BaPbTi2O6 (space group Pmm2)
functional: r2SCAN meta-GGA
calculated bandgap: 2.5 eV

MgCrMoO4 (space group C2)
functional: HSE06 hybrid DFT
calculated bandgap: 2.6 eV

MoSb2O6 (space group Fmm2)
functional: HSE06 hybrid DFT
calculated bandgap: 3.2 eV

indium gallium sulfide (InGaS3) (space group R3m)
functional: HSE06 hybrid DFT
calculated bandgap: 1.9 eV
measured: InGaS3 (P61): band gap = 2.73 eV (imaging spectroscopic ellipsometry)

ordered As2Te1.5S1.5 (space group P2_1)
functional: DD-r2SCANH with spin-orbit coupling
calculated bandgap: 1.8 eV

yttrium titanium molybdenum oxide (Y2Ti3MoO12) (space group P2_1/c)
functional: r2SCAN meta-GGA
calculated bandgap: 2.8 eV

Cu2BeGeS4 (space group I-42m)
functional: an optimally tuned hybrid with spin-orbit coupling
calculated bandgap: 1.7 eV

MgGa2Te4 (space group I-4)
functional: evGW0
calculated bandgap: 2.7 eV

diruthenium phosphide (space group Pnma)
functional: HSE06 hybrid DFT
calculated bandgap: 0.0 eV

LaAuSn (space group P63mc)
functional: r2SCAN meta-GGA
calculated bandgap: 0.0 eV

scandium zirconium oxide (Sc2ZrO5) (space group Cmcm)
functional: GW (G₀W₀@r2SCAN)
calculated bandgap: 7.0 eV

BiTiSbO6 (space group P-31c)
functional: r2SCAN meta-GGA
calculated bandgap: 2.1 eV